First-principles data

Bi₉Zn₂Br₉ [P321]; HSE06; calculated direct gap E_g^dir 0.88 eV
Pt/Ir(111) slab with an applied strain of +2%; our DFT code (PBE); mean d-band energy -2.58 eV; minimum site-exchange energy with the second layer 0.51 eV; height of OH above the scaling line 0.11 eV; overpotential for ORR 0.711 V
Ba₂CdB₆O₁₂(0001) [R-3]; r2SCAN+rVV10; γ_surf 0.65 J m-2
TbMgPt [P-62m]; r²SCAN (remark: 4f moments left out); total magnetic moment per atom 0.00 μ_B/atom
MoBS3 [P-3m1]; HSE06; calculated band gap E_g 1.81 eV
Ni₂Si [Pnma], compare: mixture; PBEsol against the same mixture; energy above the competing phase assemblage at the GGA-PBEsol level -46 meV/atom
ZnTe(110); r2SCAN+rVV10; ionization energy calculated with the slab's functional 5.36 eV; χ (same functional as the slab calculation) 3.53 eV; vs observed: ionisation energy = 5.76 eV ((110) face); ZnTe (cubic, F-43m): electron affinity = 3.53 eV (298 K)
Li2ThN2 [P-3m1]; HSE06; calculated direct gap E_g^dir 3.46 eV
Al₂SeS₂ [I4₁md]; r2SCAN+rVV10; V/N 24.0 Å^3/atom
GaN, doped with 10^15 cm⁻³ Mg, grown at 800 °C with anion share 1 and 10^0 bar of hydrogen, annealed at 800 °C; HSE (33% exact exchange) (remark: hydrogen from H2 or its compound with the anion, whichever gives it the lower chemical potential); acceptor energy level 0.461 eV
alpha-ScO(OH); r²SCAN; static permittivity ε_s in the screened Coulomb potential of a point charge 11.7
Li₂TiF₆(10-10) [P-31m], against: InP; band alignment (HSE06, as a correction to r2SCAN+rVV10); E_CBM − E_CBM(InP) at the HSE06 level 0.90 eV; HSE06 valence band offset (hole barrier) from InP 4.57 eV; HSE06 limiting barrier height for carriers from InP 0.90 eV
GaP doped to 10^15.4 cm⁻³ with magnesium, grown at 1000 °C in 10^−2 bar of hydrogen with the anion chemical potential a fraction 0.2 of the way from the anion-poor to the anion-rich limit, and subsequently annealed at 500 °C; VASP (PBEsol); log₁₀ of the hole density in cm⁻³ 15.41; log10 concentration at the solubility limit (at./cm³) 19.09; thermodynamic supersaturation -1.08 eV
ThAs [Pm-3m]; PBE; V/N 24.3 Å^3/atom; vs observed: ThAs (Fm-3m): volume = 26.62 Å³/atom (diffraction)
layered perovskite Sr₂Nb₂O₇ [Cmc2₁]; r²SCAN; V/N 13.9 Å^3/atom; vs observed: volume = 13.58 Å³/atom (diffraction)
CuGa₅Te₈ [P-42m]; HSE06; calculated direct gap E_g^dir 1.00 eV